* ordered Mg0.5Zn0.5SnO2 (Pmmm): MACE-MPA-0 (machine-learned potential) lowest zone-center optical phonon frequency (negative if imaginary) -288.5 cm-1
* SnO2 (P3221): GW (G₀W₀@PBE) theoretical electronic band gap 3.42 eV; vs observed: SnO2 (rutile, P42/mnm): band gap = 3.8 eV (powder, UV-vis-NIR diffuse reflectance)